Simulation summary

As measured, BaTiO3 (P4mm) has a Young's modulus of 110 GPa (298 K, poled ceramic), a Poisson's ratio of 0.3 (ceramic, approximate value) and a longitudinal speed of sound of 5.5 km/s (sample density 5.6 g/cm3). As measured, BaTiO3 (tetragonal, P4mm) has a shear modulus of 67 GPa (polycrystal, 293 K, isotropic average from single-crystal data).
Task: estimate the GGA-PBE result for rhombohedral BaTiO3.
Answer: modulus of rigidity (Hill average) 41.06 GPa, E_VRH 107.6 GPa, relative energy vs. the Pm-3m polymorph -14.66 meV per atom, Poisson's ratio (Hill) 0.310 and polycrystalline longitudinal sound velocity 5.111 km s⁻¹

Q: What does Stillinger-Weber (force field) give for Hg2ZnTe3 (space group Imm2, #44)?
A: The modulus of rigidity (Hill average) is 15.87 GPa, the E_VRH is 42.63 GPa, the Poisson's ratio (Hill) is 0.343, the polycrystalline longitudinal sound velocity is 2.999 km s⁻¹, the transverse sound velocity v_t of the polycrystalline aggregate is 1.466 km s⁻¹ and the elastic Debye temperature θ_D is 154.7 K.

Q: What does PET-MAD-S 1.6 (machine-learned potential) give for ordered Sr2Hg0.5Cd0.5Ge (space group R-3m, #166)?
A: The modulus of rigidity (Hill average) is 24.95 GPa, the E_VRH is 60.21 GPa, the single-crystal elastic constant C11 is 68.05 GPa, the single-crystal elastic constant C12 is 17.61 GPa, the single-crystal elastic constant C13 is 16.86 GPa and the single-crystal elastic constant C33 is 69.05 GPa.

Task: estimate the SevenNet-0 (machine-learned potential) result for ordered HgS0.5Se0.5 (space group P4/mmm, #123).
Answer: modulus of rigidity (Hill average) 7.44 GPa, E_VRH 21.33 GPa, Poisson's ratio (Hill) 0.434, polycrystalline longitudinal sound velocity 2.646 km s⁻¹, transverse sound velocity v_t of the polycrystalline aggregate 0.903 km s⁻¹ and elastic Debye temperature θ_D 107.0 K

Q: What does PET-OMAD-S (machine-learned potential) give for V3CB2 (space group Amm2, #38)?
A: The modulus of rigidity (Hill average) is 134.6 GPa, the E_VRH is 341.2 GPa, the Poisson's ratio (Hill) is 0.268, the polycrystalline longitudinal sound velocity is 8.843 km s⁻¹, the transverse sound velocity v_t of the polycrystalline aggregate is 4.982 km s⁻¹ and the elastic Debye temperature θ_D is 778.7 K.

Task: estimate the MACE-MPA-0 (machine-learned potential) result for AgGaO2 (space group I-42d, #122).
Answer: modulus of rigidity (Hill average) 13.29 GPa, E_VRH 38.02 GPa, single-crystal elastic constant C11 110.8 GPa, single-crystal elastic constant C12 102.2 GPa, single-crystal elastic constant C13 77.52 GPa and single-crystal elastic constant C33 95.91 GPa

Q: What does MACE-MPA-0 (machine-learned potential) give for Hf3Zr4Sn (space group Pmm2, #25)?
A: The modulus of rigidity (Hill average) is 35.49 GPa and the E_VRH is 95.45 GPa.

Task: estimate the GGA-PBE result for InBNP (space group P3m1, #156) (on the lattice of GaBNP).
Answer: modulus of rigidity (Hill average) 43.80 GPa, E_VRH 123.8 GPa, single-crystal elastic constant C11 353.9 GPa, single-crystal elastic constant C12 152.5 GPa and single-crystal elastic constant C13 149.4 GPa

Task: estimate the GGA-PBEsol result for ordered CuAl0.5Ga0.5O2 (space group P-3m1, #164).
Answer: modulus of rigidity (Hill average) 71.53 GPa, E_VRH 189.2 GPa, single-crystal elastic constant C11 271.5 GPa, single-crystal elastic constant C12 85.09 GPa and single-crystal elastic constant C13 105.8 GPa

Task: estimate the MACE-MPA-0 (machine-learned potential) result for CrFeAs2 (space group P-3m1, #164) (remark: doubtful: it relaxed to a cell whose proportions differ from the given one's by over 8%).
Answer: modulus of rigidity (Hill average) 46.38 GPa, E_VRH 118.5 GPa, single-crystal elastic constant C11 113.8 GPa, single-crystal elastic constant C12 58.14 GPa, single-crystal elastic constant C13 87.94 GPa and single-crystal elastic constant C33 133.8 GPa

Task: estimate the MACE-MPA-0 (machine-learned potential) result for GeBiSbTe4 (space group C2/m, #12).
Answer: modulus of rigidity (Hill average) 10.34 GPa and E_VRH 28.53 GPa

Task: estimate the PET-OMat-S (machine-learned potential) result for TiW4 (space group R-3m, #166).
Answer: modulus of rigidity (Hill average) 88.12 GPa, E_VRH 236.7 GPa, single-crystal elastic constant C11 366.9 GPa, single-crystal elastic constant C12 195.1 GPa, single-crystal elastic constant C13 194.8 GPa and single-crystal elastic constant C33 362.6 GPa

Task: estimate the GGA-PBEsol result for Cd2HgF6 (space group P-3m1).
Answer: modulus of rigidity (Hill average) 25.61 GPa, E_VRH 71.10 GPa, single-crystal elastic constant C11 138.7 GPa, single-crystal elastic constant C12 84.70 GPa and single-crystal elastic constant C13 94.43 GPa

Task: estimate the PET-OMat-S (machine-learned potential) result for PbSnTe2 (space group R-3m, #166).
Answer: modulus of rigidity (Hill average) 19.59 GPa, E_VRH 50.13 GPa, single-crystal elastic constant C11 62.20 GPa, single-crystal elastic constant C12 18.68 GPa, single-crystal elastic constant C13 31.56 GPa and single-crystal elastic constant C33 53.13 GPa

As measured, unstrained CoAl (B2, Pm-3m) has a Young's modulus of 294 GPa.
Q: What does EAM (force field) give for β-CoAl (on the lattice of CoFe)?
A: The modulus of rigidity (Hill average) is 70.94 GPa, the E_VRH is 195.5 GPa, the single-crystal elastic constant C11 is 299.3 GPa, the single-crystal elastic constant C12 is 249.9 GPa, the single-crystal elastic constant C44 is 138.7 GPa and the Poisson's ratio (Hill) is 0.378.

Q: What does SevenNet-l3i5 (machine-learned potential) give for NiCoPt6 (space group P4mm, #99) (remark: not the ground state)?
A: The modulus of rigidity (Hill average) is 78.83 GPa, the E_VRH is 213.0 GPa, the highest zone-center phonon frequency of the computed cell is 180.5 cm-1, the Poisson's ratio (Hill) is 0.351, the polycrystalline longitudinal sound velocity is 4.335 km s⁻¹ and the transverse sound velocity v_t of the polycrystalline aggregate is 2.078 km s⁻¹.

Q: What does SevenNet-l3i5 (machine-learned potential) give for CoCuAl5 (space group Cm, #8)?
A: The modulus of rigidity (Hill average) is 39.00 GPa, the E_VRH is 104.7 GPa, the Poisson's ratio (Hill) is 0.343, the polycrystalline longitudinal sound velocity is 6.180 km s⁻¹, the transverse sound velocity v_t of the polycrystalline aggregate is 3.023 km s⁻¹ and the elastic Debye temperature θ_D is 416.4 K.

In the lab, WS2 (P63/mmc) shows a Young's modulus of 302.4 GPa (monolayer).
Q: What does r2SCAN+rVV10 give for tungstenite (WS2) (space group P6_3/mmc, #194)?
A: The modulus of rigidity (Hill average) is 43.20 GPa, the E_VRH is 104.7 GPa, the single-crystal elastic constant C11 is 256.2 GPa, the single-crystal elastic constant C12 is 59.39 GPa and the single-crystal elastic constant C13 is 10.06 GPa.

Task: estimate the PET-OMat-S (machine-learned potential) result for FeNi2TeO6 (space group R3, #146) (remark: not the ground state).
Answer: modulus of rigidity (Hill average) 72.42 GPa, E_VRH 187.3 GPa, single-crystal elastic constant C11 261.1 GPa, single-crystal elastic constant C12 122.2 GPa, single-crystal elastic constant C13 92.01 GPa and single-crystal elastic constant C33 232.5 GPa

Task: estimate the MACE-MPA-0 (machine-learned potential) result for Sr3GaNbO7 (space group I4mm, #107).
Answer: modulus of rigidity (Hill average) 51.43 GPa, E_VRH 130.9 GPa, single-crystal elastic constant C11 232.0 GPa, single-crystal elastic constant C12 72.95 GPa, single-crystal elastic constant C13 72.15 GPa and single-crystal elastic constant C33 84.24 GPa

Task: estimate the PET-OMat-S (machine-learned potential) result for Cs4ZrGeCl12 (space group R-3m, #166).
Answer: modulus of rigidity (Hill average) 4.07 GPa, E_VRH 10.58 GPa, single-crystal elastic constant C11 14.02 GPa, single-crystal elastic constant C12 5.88 GPa, single-crystal elastic constant C13 5.67 GPa and single-crystal elastic constant C33 16.06 GPa

Experiment gives Cu (Fm-3m) a shear modulus of 46 GPa (fcc), a Young's modulus of 129.8 GPa (isotropic), a Poisson's ratio of 0.33 (polycrystal, cast), a longitudinal speed of sound of 5.01 km/s (approximate) and a transverse speed of sound of 2.26 km/s (polycrystal, 293 K).
Q: What does MACE-MPA-0 (machine-learned potential) give for fcc Cu?
A: The modulus of rigidity (Hill average) is 45.75 GPa, the E_VRH is 122.9 GPa, the relative energy vs. the I4/mmm polymorph is -34.74 meV per atom, the Poisson's ratio (Hill) is 0.343, the polycrystalline longitudinal sound velocity is 4.681 km s⁻¹ and the transverse sound velocity v_t of the polycrystalline aggregate is 2.286 km s⁻¹.

In experiments on PtCo (phase not stated), the Young's modulus is 196.13 GPa (tempered after quenching, partly ordered).
Task: estimate the MACE-MPA-0 (machine-learned potential) result for PtCo (space group C2/m).
Answer: modulus of rigidity (Hill average) 85.55 GPa, E_VRH 229.0 GPa, Poisson's ratio (Hill) 0.338, polycrystalline longitudinal sound velocity 4.731 km s⁻¹, transverse sound velocity v_t of the polycrystalline aggregate 2.338 km s⁻¹ and elastic Debye temperature θ_D 328.4 K

Task: estimate the PET-OMat-S (machine-learned potential) result for BaTiTe2H2 (space group Pmm2).
Answer: modulus of rigidity (Hill average) 31.86 GPa and E_VRH 79.82 GPa

Task: estimate the GGA-PBEsol result for Sc4AlN5 (space group R-3m).
Answer: modulus of rigidity (Hill average) 158.9 GPa, E_VRH 384.1 GPa, single-crystal elastic constant C11 440.6 GPa, single-crystal elastic constant C12 119.7 GPa, single-crystal elastic constant C13 98.31 GPa and single-crystal elastic constant C33 465.6 GPa

Q: What does GGA-PBEsol give for MgZnS2 (space group R3m)?
A: The modulus of rigidity (Hill average) is 24.00 GPa, the E_VRH is 64.34 GPa, the single-crystal elastic constant C11 is 107.1 GPa, the single-crystal elastic constant C12 is 49.49 GPa and the single-crystal elastic constant C13 is 43.35 GPa.

Experiment gives TiC (Fm-3m) a shear modulus of 186 GPa (face centered cubic), a Young's modulus of 460 GPa (cubic), a Poisson's ratio of 0.188 (298 K), a longitudinal speed of sound of 10.03 km/s (298 K), a transverse speed of sound of 6.1 km/s (ceramic, 96% dense, pulse-echo ultrasonic) and a Debye temperature of 923 K.
Q: What does GGA-PBEsol give for rock-salt TiC (space group Fm-3m) (remark: doubtful)?
A: The modulus of rigidity (Hill average) is 188.3 GPa, the E_VRH is 457.2 GPa, the Poisson's ratio (Hill) is 0.214, the polycrystalline longitudinal sound velocity is 10.15 km s⁻¹, the transverse sound velocity v_t of the polycrystalline aggregate is 6.124 km s⁻¹ and the elastic Debye temperature θ_D is 938.7 K.

Task: estimate the MACE-MPA-0 (machine-learned potential) result for W7Co (space group Cmmm).
Answer: modulus of rigidity (Hill average) 112.5 GPa, E_VRH 300.7 GPa, Poisson's ratio (Hill) 0.336, polycrystalline longitudinal sound velocity 5.035 km s⁻¹, transverse sound velocity v_t of the polycrystalline aggregate 2.502 km s⁻¹ and elastic Debye temperature θ_D 335.0 K

Q: What does PBE+U give for NiZrF6 (space group Fm-3m, #225)?
A: The modulus of rigidity (Hill average) is 36.47 GPa, the E_VRH is 96.89 GPa, the single-crystal elastic constant C11 is 229.3 GPa, the single-crystal elastic constant C12 is 26.26 GPa, the single-crystal elastic constant C44 is 15.29 GPa and the maximum spin magnetic moment on a single atom is 1.816 μB.

Q: What does PET-OMat-S (machine-learned potential) give for RhCuAl4 (space group P4/mmm, #123)?
A: The modulus of rigidity (Hill average) is 44.82 GPa, the E_VRH is 118.2 GPa, the single-crystal elastic constant C11 is 182.5 GPa, the single-crystal elastic constant C12 is 34.47 GPa, the single-crystal elastic constant C13 is 89.74 GPa and the single-crystal elastic constant C33 is 203.7 GPa.

When Ir (Fm-3m) is measured, the shear modulus is 220 GPa (fcc), the Young's modulus is 517 GPa (polycrystal, annealed), the C11 is 580 GPa (single crystal, 300 K), the C12 is 242 GPa (fcc, 298 K), the C44 is 256 GPa (fcc, 298 K) and the Poisson's ratio is 0.26 (fcc, 293 K).
Q: What does PET-MAD-S 1.6 (machine-learned potential) give for fcc Ir?
A: The modulus of rigidity (Hill average) is 180.8 GPa, the E_VRH is 444.2 GPa, the single-crystal elastic constant C11 is 471.1 GPa, the single-crystal elastic constant C12 is 173.7 GPa, the single-crystal elastic constant C44 is 205.9 GPa and the Poisson's ratio (Hill) is 0.229.

Task: estimate the SevenNet-0 (machine-learned potential) result for CoNi2Al6 (space group I4/mmm, #139).
Answer: modulus of rigidity (Hill average) 42.45 GPa, E_VRH 114.9 GPa, single-crystal elastic constant C11 186.7 GPa, single-crystal elastic constant C12 106.6 GPa, single-crystal elastic constant C13 98.61 GPa and single-crystal elastic constant C33 195.4 GPa